According to DFT (PBE), the KS₂Y(11-20) surface in R-3m (thickness t = 6.1 Å) has an ionization potential (IP) of 4.28 eV.
At the HSE06 hybrid DFT level, the Pb₂SSe(11-20) surface in P3m1 (thickness t = 6.3 Å) shows an ionization potential (IP) of 4.92 eV.
At the DFT-LDA level, the (11-20) surface of Sn2GeSeTe2 in P3m1 (6.4 Å film) shows an ionization potential (IP) of 4.75 eV.
At the HSE06 hybrid DFT level, the (100) surface of BiCuSeO in P4/nmm (7.8 Å film) shows an ionization potential (IP) of 4.77 eV.
At the HSE06@PBE level, a nanosheet of 2H epsilon-GaSe (number of layers: 4) shows an ionization potential (IP) of 5.57 eV. Measurements on GaSe (P-6m2) find an ionisation energy of 5.4 eV (ultraviolet photoemission in ultrahigh vacuum).
According to r2SCAN meta-GGA, the rock-salt PbTe(110) surface in Fm-3m (thickness t = 9.1 Å) has an ionization potential (IP) of 4.85 eV. Experiment gives PbTe (Fm-3m) an ionisation energy of 5 eV (photoemission threshold).
According to rVV10, a nanosheet of beta-Cl₂Mg in P-3m1 (1L) has an ionization potential (IP) of 8.30 eV.
According to PBE+D4, the anti-Ruddlesden-Popper Ca₄OP₂(100) surface (thickness t = 4.5 Å) has an ionization potential (IP) of 3.02 eV.